With rVV10, we obtain for CuCdI₃ (C2/m) an average volume per atom of 33.7 Å^3/atom.
With r2SCAN meta-GGA, we obtain for Ca₃W₂N₆ (I4/mmm) a unit-cell parameter a of 3.885 Å, a unit-cell edge length c of 19.68 Å, a density ρ of 6.397 g/cc and a ⟨dNN⟩ of 2.045 Å.
Calculations on Ba₂BiI (R3̄m) with r2SCAN meta-GGA yield a G_VRH of 12.04 GPa, a Young's modulus (Voigt–Reuss–Hill average) of 30.26 GPa, an elastic tensor component C11 of 40.23 GPa, an elastic tensor component C12 of 12.79 GPa and an elastic tensor component C13 of 14.17 GPa.
Calculations on La₂CrMoO₈ (C2) with SevenNet-0 (machine-learned potential) (remark: without LO-TO splitting) yield a maximum zone-center phonon frequency (no LO-TO splitting) of 790 cm^-1.
Calculations on trigonal Se (P3121) with vdW-DF2 (remark: doubtful: it relaxed to a cell whose proportions differ from the given one's by over 8%) yield a computed Eg^dir of 0.885 eV. In the lab, it shows a smallest direct gap of 1.95 eV (at an unstated temperature).
Calculations on Na₃ReO₄ (I4̄2m) with MACE-MPA-0 (machine-learned potential) yield a lowest zone-center optical phonon frequency (negative if imaginary) of 114.4 cm^-1.
With PET-OMat-S (machine-learned potential), we obtain for Sc₃ZrCu₂ (P4/mmm) (remark: without LO-TO splitting) a maximum zone-center phonon frequency (no LO-TO splitting) of 211 cm^-1.
With r2SCAN meta-GGA, we obtain for ordered Ge₀.₇₅Sn₀.₂₅Te (R3̄m) a density ρ of 6.288 g/cc, a ⟨dNN⟩ of 3.018 Å, a unit-cell parameter a of 4.287 Å, a unit-cell edge length c of 42.16 Å and an average Ge-site bond length (6 nearest neighbors) of 3.000 Å.